Simulation summary

At the r2SCAN meta-GGA level, matlockite-type BaFCl [P4/nmm] (at p = 1 GPa) shows a harmonic average of the effective mass of holes over crystal directions of 1.539 m_0 and a melting point of 1318 K. When BaFCl (PbFCl type, P4/nmm) at ambient pressure is measured, the melting point is 1281 K.

At the r2SCAN meta-GGA level, ZnCd$_{2}$SeTe$_{2}$ [P3m1] shows an elastic stiffness c33 of 82.50 GPa, an elastic stiffness c44 of 15.22 GPa, a ν$_{H}$ of 0.333, a v$_{L}$ (polycrystal) of 3.533 km/s, an isotropic aggregate V$_{S}$ of 1.770 km/s and a Debye temperature Θ$_{D}$ from the average sound velocity of 188.9 K.

At the DFT-LDA level, RhAl$_{3}$N [Pm-3m] shows a lowest Γ-point phonon frequency excluding acoustic modes (imaginary reported as negative) of 102.7 cm⁻¹.

According to PBE+D3(BJ), FeOCl-type TiNBr (biaxial ε$_{∥}$ = +1.5%, (001) plane) has an a-axis length of 3.397 Å, a unit cell dimension b of 3.984 Å, a unit-cell parameter c of 8.168 Å, a mass density of 4.259 g/cm³, a mean nearest-neighbor separation of 2.211 Å and a min. Ti–1NN distance of 2.012 Å. When TiNBr (Pmmn) is measured, a = 3.349, b = 3.927, c = 8.332 Å (diffraction, on the paper's own axes).

According to SevenNet-l3i5 (machine-learned potential), InCuC$_{2}$O$_{6}$ [R-3] (biaxial ε$_{∥}$ = +2.25%, (0001) plane) has a volume of 10.9 Å^3/atom.

According to PBE0@PBE, MoWSeTe$_{3}$ [P3m1] has a theoretical VBM–CBM gap of 1.68 eV.

According to PBEsol+U, AlScCu$_{2}$O$_{4}$ [P-3m1] (remark: doubtful) has a harmonic average of the effective mass of holes over crystal directions of 2.734 m_0.

According to AM05, Ti$_{7}$Hf$_{2}$ [Amm2] (+3% strain applied along the [100] axis) has a volume of 17.9 Å^3/atom.

At the PBEsol+D3(BJ) level, Al3B5N8 [Amm2] (at 4 GPa) shows a volume of 9.4 Å^3/atom.

According to MACE-MPA-0 (machine-learned potential), super-Cmcm InSb (+1.6% strain applied along the [001] axis) (remark: doubtful: it relaxed to a cell whose proportions differ from the given one's by over 8%) has a volume of 29.7 Å^3/atom. As measured, unstrained InSb (F-43m) has a volume of 33.98 Å³/atom (diffraction).

At the PET-OMat-S (machine-learned potential) level, K2Sn2Se5 [C2/c] shows a ΔE$_{f}$ of -0.73 eV atom⁻¹.

According to r2SCAN meta-GGA, AuIn$_{2}$Sb$_{3}$ [Imm2] has a ΔE$_{f}$ of -0.06 eV atom⁻¹.

According to LAK, MnAl [Pm-3m] (remark: doubtful) has a volume of 14.6 Å^3/atom.

According to DFT-LDA, a sheet of HfNbS4 has an electronic density of states near the Fermi level (within about 0.2 eV) of 0.405 states/eV per atom.

According to DFT (PBE), Al3PAs2 [P3m1] has a volume of 22.7 Å^3/atom.

At the DFT (PBE) level, NiTaSi$_{2}$ [Pmm2] shows a theoretical VBM–CBM gap of 0.00 eV.

At the DFT (PBEsol) level, C15 NbCr2 [Fd-3m] (+1.2% biaxial strain in the (001) plane) shows a volume of 13.6 Å^3/atom. When unstrained NbCr2 (Fd-3m) is measured, the volume is 14.13 Å³/atom (diffraction).

According to DFT (PBEsol), Nb$_{2}$TaTiN$_{4}$ [P3m1] (biaxial ε$_{∥}$ = +3%, (0001) plane) has an electronic density of states near the Fermi level (within about 0.2 eV) of 0.333 states/eV per atom, a strain energy of 39.78 meV atom⁻¹ and a half-trace of the in-plane stress tensor (compression negative) of 19.85 GPa.

According to MACE-MPA-0 (machine-learned potential), ZnPd$_{2}$Sr$_{2}$ [C2/c] has a lowest Γ-point phonon frequency excluding acoustic modes (imaginary reported as negative) of 59.90 cm⁻¹.

According to PET-MAD-S 1.6 (machine-learned potential), Mo$_{2}$NbTa [P2/m] has a lowest Γ-point phonon frequency excluding acoustic modes (imaginary reported as negative) of 123.1 cm⁻¹.

At the r2SCAN meta-GGA level, NbAlPb$_{2}$O$_{6}$ [Amm2] (remark: doubtful: it includes the strain energy of another functional's geometry) shows a ΔE$_{f}$ of -2.36 eV atom⁻¹.

At the DFT (PBEsol) level, InBP$_{2}$ [R3m] (at p = 1.5 GPa) shows a ΔV/V of -1.803 %.

At the DFT (PBE) level, a nanosheet of WS$_{2}$ (uniaxial strain of +0.75% in the sheet plane, transverse to the shortest primitive vector) shows a strain energy of 0.692 meV atom⁻¹ and a 2D uniaxial stress σ (positive in tension) of 1.039 N/m.

At the DFT (PBE) level, TaNbV2N4 [Pm] (-1.5% uniaxial strain along [100]) shows a volume of 9.8 Å^3/atom.

According to DFT (PBEsol), altaite (PbTe) (+1.2% strain applied along the [001] axis) has a strain energy of 1.788 meV atom⁻¹ and a uniaxial stress σ (positive in tension) of 1.417 GPa.

At the SCAN level, Pb2TeS [Imma] shows an electronic density of states near the Fermi level (within about 0.2 eV) of 0.182 states/eV per atom.

At the DFT (PBEsol) level, PbMg$_{4}$SiO$_{8}$ [F-43m] (biaxial ε$_{∥}$ = +3%, (111) plane) shows an a-axis length of 8.556 Å, a mass density of 4.892 g/cm³, a mean nearest-neighbor separation of 1.909 Å, a min. Mg–1NN distance of 2.006 Å, a longest Mg–neighbour distance in the first coordination sphere of 2.261 Å and a lattice strain perpendicular to the (111) planes of -2.206 %.

According to DFT (PBE), a nanosheet of GaAuSSe has an electronic density of states near the Fermi level (within about 0.2 eV) of 0.633 states/eV per atom.

According to DFT (PBEsol), Bi$_{3}$Sb$_{2}$Te$_{5}$ [R-3m] (+2% [0001] uniaxial strain, lateral dimensions fixed) has a mean nearest-neighbor separation of 3.172 Å, a min. Te–1NN distance of 3.134 Å and a longest Te–neighbour distance in the first coordination sphere of 3.229 Å.

According to PBE+D3, pyrite-type SiAs$_{2}$ has a ΔE$_{f}$ of 0.03 eV atom⁻¹. When SiAs2 (Pbam) is measured, the formation enthalpy is -11.1 kJ/mol (298 K, direct synthesis drop calorimetry).

At the DFT (PBEsol) level, SnGe$_{2}$Si$_{3}$N$_{8}$ [Pm] (biaxial ε$_{∥}$ = +3.6%, (001) plane) shows a volume of 12.4 Å^3/atom.

According to DFT-LDA, Al$_{2}$B$_{3}$N$_{2}$P$_{3}$ [Cm] (+3% [010] uniaxial strain, lateral dimensions fixed) has an electronic density of states near the Fermi level (within about 0.2 eV) of 0.121 states/eV per atom and a uniaxial stress σ (positive in tension) of 9.215 GPa.